Simulation summary

1T-HfS2 (P-3m1); PBE+D3(BJ); volume 22 Å³ per atom
Mo3ReS8 (molybdenum rhenium sulfide) (P-6m2); PBE+D3(BJ); volume 17 Å³ per atom
BaSrTi2O6 (P4/mmm), -3% uniaxial strain along [001]; rigid-ion Morse (force field); volume 12 Å³ per atom
CoNiCu4 (R-3m); PBEsol; volume 13 Å³ per atom
AgIn intermetallic (P4/mmm), (110)-plane biaxial strain: +2%; SevenNet-l3i5 (machine-learned potential) (remark: doubtful: it relaxed to a cell whose proportions differ from the given one's by over 8%); volume 21 Å³ per atom
MoPt2-type VNi2, uniaxially strained by -2% along [010]; PBEsol; volume 11 Å³ per atom [expt.: unstrained VNi2 (Immm): volume 11.57 Å³/atom (diffraction)]
cubic Ag2O (Pn-3m); LDA; volume 17 Å³ per atom [expt.: volume 17.98 Å³/atom (diffraction)]
Nb4Pb4C5Ge3 (P3m1); rev-vdW-DF2; volume 20 Å³ per atom
Li2TaNbO6 (R3), at 8 GPa; MACE-MPA-0+D3(BJ) (machine-learned potential); volume 10 Å³ per atom
Na6PBi (P-6m2), +1.5% biaxial strain in the (0001) plane; PET-OMAD-S (machine-learned potential); volume 28 Å³ per atom
TiGeSi (F222), (001)-plane biaxial strain: +1%; PBE; volume 15 Å³ per atom
YGaAl2N4 (yttrium gallium aluminum nitride) (P-42m); PET-MAD-S 1.6 (machine-learned potential); volume 12 Å³ per atom
Ba2HfPbO6 (barium hafnium lead oxide) (P4/mmm), uniaxially strained by -1.2% along [001]; r2SCAN+SOC; volume 15 Å³ per atom
ordered CdS0.25Se0.25Te0.5 (P3m1), (0001)-plane biaxial strain: +1.5%; WC; volume 31 Å³ per atom
TaNbSe5 (tantalum niobium selenide) (Cm), uniaxially strained by -1.5% along [001]; PBE; volume 31 Å³ per atom
ordered Ge0.5Sn0.5S0.5Se0.5 (R3m), at a pressure of 8 GPa; vdW-DF-cx; volume 21 Å³ per atom